Calculated properties

With GGA-PBEsol, we obtain for an atomically thin sheet of BiSbSe2Te an ionization potential of 5.61 eV.
Calculations on the HgTe (100) surface in I-4m2 (14.7 Å thick film) with GGA-PBE yield a near-Fermi-level density of states (DOS, window half-width ≈ 0.2 eV) of 0.358 states/eV per atom.
Calculations on HfSnSe2Te2 in Pm with PBE+D3(BJ) yield a ΔEf of -0.62 eV/atom.
Calculations on the InGaNAs (11-20) surface in P3m1 (3.8 Å thick film) with GGA-PBE yield a theoretical lowest direct bandgap of 1.726 eV.
Calculations on N substituting for O (site 3 of 3) in BaSrTi2O6 in Amm2 (8.33% N) with GGA-PBEsol yield a theoretical largest Eg near the Fermi energy of 1.164 eV and a theoretical energy separation between the highest filled and lowest empty states of 0.000 eV. In experiments on BaSrTi2O6 (alloy, Pm-3m), the band gap is 3.46 eV (film, optical absorption edge).
With PBE+D3(BJ), we obtain for SnZnSe2 in R3m a mh* (harmonic average over directions) of 0.366 m0.
With GGA-PBE, we obtain for the Zn2GeS4 (101) surface in I-42m (9.3 Å thick film) a theoretical bandgap of 2.36 eV.
Calculations on the (100) surface of Sc3RuC4 in Immm (6.6 Å film) with PET-OMat-S (machine-learned potential) yield an E_surf of 1.49 J/m2.
Calculations on Co4C in Pm-3m with GGA-PBE yield a near-Fermi-level density of states (DOS, window half-width ≈ 0.4 eV) of 1.329 states/eV per atom, a spin polarization around the Fermi energy of -56.17 % and a largest on-site spin moment of 2.026 μB.
With GGA-PBE, we obtain for Sr substituting for Ba in Ba2LiOsO6 in Fm-3m (12.5% Sr) a net μ_spin per cell of 0.076 μB and a largest on-site spin moment of 0.008 μB.
Calculations on Ni3Te2 in P21/m with GGA-PBEsol yield a cell volume per atom of 16.7 Å³ per atom. Experimentally, it has a volume of 17.41 Å³/atom (diffraction).
Calculations on the Si2CGe (010) surface in Cm (6.8 Å thick film) with LDA yield a theoretical lowest direct bandgap of 0.431 eV.
With LDA, we obtain for SnPbGeSi in Pmm2 a cell parameter a of 4.130 Å, a b of 4.326 Å, a unit-cell edge length c of 6.294 Å, a D_calc of 6.299 g cm⁻³, a mean nearest-neighbour distance of 2.544 Å and a Sn–neighbour distance averaged over the 4 closest atoms of 2.718 Å.
With GGA-PBE, we obtain for Ti3C2Ge MAX phase a near-Fermi-level density of states (DOS, window half-width ≈ 0.4 eV) of 0.319 states/eV per atom.
Calculations on the ordered Si0.5Ge0.25Sn0.25 (11-20) surface in R3m (H-passivated thin film, t = 4.1 Å) with MACE-MPA-0 (machine-learned potential) yield a surface energy referenced to the bulk and molecular H2 of 0.118 J/m2.
With HSE06@PBE, we obtain for the (0001) surface of β-Ge3N4 in P63/m (6.2 Å film) a theoretical bandgap of 2.31 eV.
Calculations on LiGaVS4 in Imma with GGA-PBEsol yield a cell volume per atom of 18.0 Å³ per atom.
Calculations on an atomically thin sheet of GaS in P-6m2 (2 monolayers) with LDA yield an energy of cleavage of 0.17 J/m2.
Calculations on the Pd_Pt defect in PtAs2 in Pa-3 (on 1 of 8 sublattice sites) with LAK (remark: doubtful: it includes the strain energy of another functional's geometry) yield an energy of substitution of 1.03 eV.
Calculations on Mo3SSe5 in Cm with HSE06@PBE yield a theoretical lowest direct bandgap of 1.934 eV.
Calculations on CuAlF4 in Cmmm with GGA-PBE yield a cell volume per atom of 13.4 Å³ per atom.
With PBEsol+D3(BJ), we obtain for a sheet of InGaS2 in P-3m1 (3 layers) (remark: doubtful) an ionization potential of 6.02 eV.
With PBE+D3(BJ), we obtain for Nb2SnWS4Se4 in Pmm2 a cell volume per atom of 20.5 Å³ per atom.
With GGA-PBEsol, we obtain for ordered Sn0.5Ge0.25Si0.25 in P3m1 a C13 of 33.37 GPa, a C33 of 108.0 GPa and a C44 of 22.08 GPa.